DFT results

According to PET-OMat-S (machine-learned potential), Au1 Cu6 (R-3m, rhombohedral) (-1.5% uniaxial deformation along [0001]) has a total energy per atom referenced to zero strain of 1.451 meV/atom and a stress along the uniaxial loading direction (positive for tension) of -2.388 GPa.
At the PET-MAD-S 1.6 (machine-learned potential) level, hexagonal CdTe shows a K_0 of 38 GPa. Experiment gives CdTe (zincblende, F-43m) a bulk modulus of 42 GPa.
According to LDA, Cu1 Ni1 (C2/m, monoclinic) (-1.2% uniaxial deformation along [010]) has a largest Ni–ligand distance in the first coordination shell of 2.479 Å and a mean transverse strain ε_trans of 0.392 %.
At the MACE-MPA-0 (machine-learned potential) level, 3C-SiC (F-43m, cubic) (remark: doubtful: it includes the strain energy of another functional's geometry) shows a formation enthalpy of -0.28 eV atom⁻¹. Measurements on it find a formation enthalpy of -64 kJ/mol (3C).
According to r²SCAN, In4Ga3AlN8 (P3m1) (-0.5% biaxial strain in the (11-20) plane) has a calculated band-gap energy of 0.31 eV.
At the PBEsol level, Fe2CoPt3Ni2 (Pmm2) (remark: doubtful) shows a formation enthalpy of -0.15 eV atom⁻¹.
According to GFN1-xTB (tight binding), Bi6 Pb1 Te10 (R-3m, rhombohedral) (biaxially strained by -2.25% in the (0001) plane) has a total energy per atom referenced to zero strain of 4.304 meV/atom and a half-trace of the in-plane stress tensor (compression negative) of -1.013 GPa.
At the vdW-DF-cx level, B7 P8 Sc1 (P-6m2, hexagonal) (remark: doubtful: it includes the strain energy of another functional's geometry) shows a formation enthalpy of 0.28 eV atom⁻¹.
At the LDA level, As2 Bi2 Nb3 Ta1 (Pmm2, orthorhombic) (+4.5% strain along [001], no Poisson relaxation) shows a total energy per atom referenced to zero strain of 22.07 meV/atom and a stress along the uniaxial loading direction (positive for tension) of 7.696 GPa.
At the PBE level, Li1 N1 Zn1 (F-43m, cubic) shows a volume of 10.0 Å3/atom. Experiment gives it a volume of 9.67 Å³/atom (diffraction).
At the r²SCAN level, Mo3 S3 Te5 W1 (Pm, monoclinic) (remark: doubtful: it includes the strain energy of another functional's geometry) shows a formation enthalpy of -0.48 eV atom⁻¹.
At the AIREBO (force field) level, diamond (C) (under biaxial strain of +1% in the (111) plane, other dimensions fixed) shows a total energy per atom referenced to zero strain of 4.798 meV/atom and a half-trace of the in-plane stress tensor (compression negative) of 13.31 GPa.
According to PET-OMAD-S (machine-learned potential), Sc1 Ti6 W1 (P-6m2, hexagonal) (remark: without LO-TO splitting) has a highest phonon wavenumber at q = 0 (without LO–TO splitting) of 285 cm⁻¹.
According to PBE, Cd6S3Se2Te (P4/mmm) (on the lattice of Sn6S3Se2Te) has a mean nearest-neighbor separation of 2.825 Å and an average distance from the Cd site to its 6 nearest neighbors of 3.014 Å.
According to PET-OMat-S (machine-learned potential), HfZr4N5 (R-3m) has a volume of 12.0 Å3/atom.
At the PBE level, Co5Cu (P-3m1) (+1.6% biaxial strain in the (0001) plane) shows a unit cell dimension a of 2.533 Å, a lattice parameter c of 12.21 Å, a density of 8.766 g/cc, a mean nearest-neighbor separation of 2.473 Å, a smallest first-neighbour distance of copper of 2.533 Å and a largest Cu–ligand distance in the first coordination shell of 2.573 Å.
At the r²SCAN level, Ge1 O8 Si2 Zr1 (P3m1, trigonal) shows a volume of 20.9 Å3/atom.
At the PBEsol level, B4 Co1 Fe2 Ni1 (Pm, monoclinic) (sheared by +5.4% between the [001] and [010] axes) shows a mean nearest-neighbor separation of 1.925 Å, a smallest first-neighbour distance of boron of 1.765 Å and a largest B–ligand distance in the first coordination shell of 1.855 Å.
According to PBEsol, Hf1 Se6 Zr2 (P-3m1, trigonal) has a volume of 22.6 Å3/atom.
According to PBEsol, Ta2NbWRu4 (P4mm) (at 2 GPa) has a mean density of states in a window of roughly ±0.2 eV centred on E_F of 0.940 states/eV per atom.
At the revPBE level, SC16 GaAs (Pa-3) (remark: doubtful; without LO-TO splitting) shows a highest phonon wavenumber at q = 0 (without LO–TO splitting) of 236 cm⁻¹. Experimentally, GaAs (F-43m) has a highest zone-centre phonon of 269 cm⁻¹ (far-infrared ellipsometry).
At the MACE-MPA-0+D3(BJ) (machine-learned potential) level, Cd2ZnSe3 (I-4m2) (-2% biaxial strain in the (001) plane) shows a volume of 26.4 Å3/atom.
According to PBEsol, Hf1 O9 Pb3 Sn2 (P4/mmm, tetragonal) has a hole eff. mass (directional harmonic avg.) of 1.654 m0.
According to PBE, Ag3 Pt1 (Pm-3m, cubic) has an elastic tensor component C44 of 50.71 GPa, a Poisson's ratio (Hill) of 0.371, a polycrystalline P-wave velocity of 3.654 km s⁻¹, a polycrystalline shear wave velocity of 1.654 km s⁻¹ and a Debye temperature from elastic constants of 215.7 K.